Simulation summary

r²SCAN predicts that CuIn2AsSe2 (I-4m2) (+3% biaxial strain in the (001) plane) has a minimum optical phonon frequency ω$_{min}$ at the Γ point (imaginary modes negative) of 46.94 cm^-1. AM05 predicts that ScIrRhSi2 (I-4m2, #119) has a formation enthalpy of -1.1 eV per atom. HSE12s predicts that hexagonal KGaGe (P6$_3$/mmc) has a computed minimum vertical band gap of 0.976 eV. evGW0@r2SCAN predicts that cubic TaIrSn (F$\bar{4}$3m) has a computed minimum vertical band gap of 2.282 eV. As measured, it has a smallest direct gap of 2.4 eV (powder, diffuse reflectance). PBEsol0+SOC predicts that trigonal BaCdO$_2$ (P3$_1$21) has a B$_0$ of 83 GPa. PET-OMAD-S (machine-learned potential) predicts that Y3PdAg2 (P-3m1) has a C$_{44}$ of 27.64 GPa, a VRH Poisson's ratio of 0.331, a longitudinal sound speed in the polycrystalline material of 4.000 km/s, a speed of sound (shear waves, polycrystal) of 2.009 km/s and a Debye temperature Θ$_D$ from the average sound velocity of 238.9 K. r²SCAN predicts that orthorhombic BiMoN$_3$ (Cmcm) (-3% equibiaxial strain in (001), other strain components zero) (remark: without LO-TO splitting) has a highest Γ-point phonon frequency of 903 cm^-1. HSE predicts that rhombohedral CaCu$_4$Bi$_2$ (R$\bar{3}$m) has a computed E$_{gap}$ of 0.0 eV. r²SCAN predicts that LuNbS4 (C2/c, #15) (remark: doubtful) has an average electronic part of the relative permittivity of 11.41 and a long-wavelength refractive index n$_∞$ averaged over polarisation directions of 3.378. MN12-SX gives Na2CdSbH (P4/mmm) a computed E$_{gap}$ of 0.0 eV. LDA gives orthorhombic Sc$_2$O$_2$S (Immm) a direction-averaged hole mass m$_h$ (harmonic mean) of 1.549 mₑ. B3LYP+SOC gives rhombohedral Na$_8$SF$_6$ (R$\bar{3}$) a mean atomic volume of 16 Å³ per atom.